Experiment gives GeO2 (P3121) a band gap of 6.6 eV (hexagonal, quartz type). At the hybrid DFT (HSE06) level, alpha-quartz germanium dioxide shows a theoretical widest gap near the Fermi level of 5.478 eV and a theoretical gap between filled and empty levels of 5.478 eV. In the lab, undoped Li2O (Fm-3m) shows a band gap of 8.0 eV. At the B3LYP level, Se at the Li position (Se_Li) in α-lithium oxide (substitution level 1/16) (remark: doubtful: the run may have ended in a false, metastable or unconverged electronic or spin state) shows a theoretical widest gap near the Fermi level of 3.135 eV, a theoretical gap between filled and empty levels of 0.000 eV, a net spin moment of the cell of 0.500 μB and a largest spin moment on one atom of 0.199 μB. According to DSH, P at the N position (P_N) (site 1 of 3) in orthorhombic SrMg2CrN4 [Pmn21, #31] (substitution level 1/16) has a theoretical widest gap near the Fermi level of 3.197 eV and a theoretical gap between filled and empty levels of 3.197 eV. At the hybrid DFT (HSE06) level, Ge at the Pb position (Ge_Pb) in monoclinic PbTi3O7 [P21/m, #11] (substitution level 1/4) shows a theoretical widest gap near the Fermi level of 2.620 eV and a theoretical gap between filled and empty levels of 2.620 eV. According to DD-r2SCANH, monoclinic YGaAl2N4 [Pm, #6] has a theoretical widest gap near the Fermi level of 3.956 eV and a theoretical gap between filled and empty levels of 3.956 eV. At the hybrid DFT (HSE06) level, neutral interstitial O (O_i) in triclinic KSO4 [P-1, #2] (cell size N_atoms = 24) (remark: doubtful: it relaxed to a cell whose proportions differ from the given one's by over 8%) shows a theoretical widest gap near the Fermi level of 6.870 eV and a theoretical gap between filled and empty levels of 6.870 eV. In the lab, undoped As2Se3 (amorphous) shows an optical gap of 1.76 eV (298 K, Tauc gap). According to PBEsol+SOC, Nb at the As position (Nb_As) (3-fold site) in monoclinic As2Se3 (arsenic triselenide) [C2/m, #12] (substitution level 1/12) has a theoretical widest gap near the Fermi level of 0.478 eV and a theoretical gap between filled and empty levels of 0.000 eV. In the lab, undoped Cu2ZnSiS4 (wurtz-stannite, Pmn21) shows a band gap of 2.99 eV (indirect, E perpendicular to c, extrapolated to 0 K). According to DFT-PBEsol, Pb substituting for Cu in Cu2ZnSiS4 [Pmn21] (1 in 8) has a theoretical widest gap near the Fermi level of 1.095 eV and a theoretical gap between filled and empty levels of 0.000 eV. According to DFT-PBEsol, TiSiC2 [P-4m2] has a theoretical widest gap near the Fermi level of 0.365 eV and a theoretical gap between filled and empty levels of 0.365 eV. According to hybrid DFT (HSE06), triclinic Ge6S3SeTe2 [P1, #1] has a theoretical widest gap near the Fermi level of 0.399 eV and a theoretical gap between filled and empty levels of 0.399 eV. At the hybrid DFT (HSE06) level, Ga12Al9GeP20 [P3] shows a theoretical widest gap near the Fermi level of 1.986 eV and a theoretical gap between filled and empty levels of 0.000 eV. Experimentally, undoped GeBi2Te4 (trigonal, R-3m) has a band gap of 0.19 eV. At the rVV10 level, Na at the Ge position (Na_Ge) in rhombohedral GeBi2Te4 [R-3m, #166] (substitution level 1/4) shows a theoretical widest gap near the Fermi level of 0.685 eV and a theoretical gap between filled and empty levels of 0.000 eV. In experiments on undoped As2Te3 (alpha, monoclinic, C2/m), the band gap is 0.46 eV. At the PBE0 level, P at the As position (P_As) in triclinic As2Te3 (arsenic telluride) [P-1, #2] (substitution level 1/14) shows a theoretical widest gap near the Fermi level of 1.038 eV and a theoretical gap between filled and empty levels of 1.038 eV. According to PBEsol+D3(BJ), a neutral vacant S site (Va_S) (site 3 of 3) in trigonal Zn6S3Se2Te [P3m1, #156] (cell size N_atoms = 36) has a theoretical widest gap near the Fermi level of 0.419 eV and a theoretical gap between filled and empty levels of 0.419 eV. At the B3LYP level, monoclinic MgMoF5 [C2/c, #15] (remark: not the ground state) shows a theoretical widest gap near the Fermi level of 3.365 eV, a theoretical gap between filled and empty levels of 3.365 eV and a largest spin moment on one atom of 1.960 μB. At the TPSSh level, tetragonal BeAg2GeS4 [I-4, #82] shows a theoretical widest gap near the Fermi level of 2.417 eV and a theoretical gap between filled and empty levels of 2.417 eV. At the DFT-PBEsol level, Sb at the Si position (Sb_Si) in orthorhombic MgCu2SiS2Se2 [Fmm2, #42] (substitution level 1/4) shows a theoretical widest gap near the Fermi level of 0.586 eV and a theoretical gap between filled and empty levels of 0.000 eV. At the hybrid DFT (HSE06) level, a neutral In-on-Ga antisite defect (In_Ga) (site 3 of 6) in triclinic In2Ga6P3As5 [P1, #1] (cell size N_atoms = 32) shows a theoretical widest gap near the Fermi level of 1.367 eV and a theoretical gap between filled and empty levels of 1.367 eV. At the hybrid DFT (HSE06) level, In8P6AsSb [Pm] shows a theoretical widest gap near the Fermi level of 0.483 eV and a theoretical gap between filled and empty levels of 0.483 eV. At the HSEsol level, P at the O position (P_O) (site 3 of 4) in monoclinic CaZrTi2O7 [C2, #5] (substitution level 1/21) shows a theoretical widest gap near the Fermi level of 1.819 eV, a theoretical gap between filled and empty levels of 1.819 eV, a net spin moment of the cell of 1 μB and a largest spin moment on one atom of 0.460 μB. At the DFT-PBEsol level, K2MgCl2I2 [I4/mmm] shows a theoretical widest gap near the Fermi level of 3.626 eV and a theoretical gap between filled and empty levels of 3.626 eV. According to LMBJ, monoclinic Y5ScN6 [C2/m, #12] has a theoretical widest gap near the Fermi level of 1.115 eV and a theoretical gap between filled and empty levels of 1.115 eV. At the hybrid DFT (HSE06) level, Si at the As position (Si_As) (site 4 of 7) in orthorhombic Ga4Al3As7 [Imm2, #44] (substitution level 1/14) shows a theoretical widest gap near the Fermi level of 1.495 eV and a theoretical gap between filled and empty levels of 0.000 eV. When undoped Cu2ZnGeSe4 (I-4) is measured, the band gap is 1.38 eV (powder, diffuse reflectance). According to hybrid DFT (HSE06), Al at the Zn position (Al_Zn) in stannite copper zinc germanium selenide [I-42m, #121] (substitution level 1/4) has a theoretical widest gap near the Fermi level of 0.447 eV and a theoretical gap between filled and empty levels of 0.000 eV. According to rVV10, a neutral Au-on-S antisite defect (Au_S) (site 3 of 4) in triclinic AuAsS4 [P-1, #2] (cell size N_atoms = 36) has a theoretical widest gap near the Fermi level of 0.454 eV and a theoretical gap between filled and empty levels of 0.159 eV. At the DFT (r2SCAN) level, Cu4TiTe4 [I-42m] shows a theoretical widest gap near the Fermi level of 1.072 eV and a theoretical gap between filled and empty levels of 1.072 eV. According to hybrid DFT (HSE06), Si at the N position (Si_N) (next to 3 In and 3 Sc) in monoclinic ScInN2 [C2/c, #15] (substitution level 1/16) has a theoretical widest gap near the Fermi level of 0.450 eV and a theoretical gap between filled and empty levels of 0.000 eV. Measurements on undoped LaGaO3 (Pnma) find a band gap of 4.4 eV. According to DFT (r2SCAN), vanadium at the Ga position in rhombohedral lanthanum gallate (substitution level 1/8) has a theoretical widest gap near the Fermi level of 2.385 eV and a theoretical gap between filled and empty levels of 0.000 eV. According to hybrid DFT (HSE06), Sr at the Rb position (Sr_Rb) (5-fold site) in monoclinic Rb2SiS3 [C2/m, #12] (substitution level 1/12) has a theoretical widest gap near the Fermi level of 3.732 eV and a theoretical gap between filled and empty levels of 0.000 eV. At the mBEEF level, Pb16Sn8S19BrSe4 [Cm] shows a theoretical widest gap near the Fermi level of 0.298 eV and a theoretical gap between filled and empty levels of 0.000 eV. Experimentally, GaSe (P63mc) has a band gap of 2.3 eV (film, 3 layers, 77 K, scanning tunnelling spectroscopy). According to r2SCAN+D3(BJ), Cd at the Ga position (Cd_Ga) (site 2 of 4) in δ-gallium selenide [P63mc, #186] (4.17% Cd-doped) has a theoretical widest gap near the Fermi level of 1.017 eV and a theoretical gap between filled and empty levels of 0.000 eV. At the r2SCAN0 level, rhombohedral TlTaF6 [R-3, #148] shows a theoretical widest gap near the Fermi level of 6.951 eV and a theoretical gap between filled and empty levels of 6.951 eV.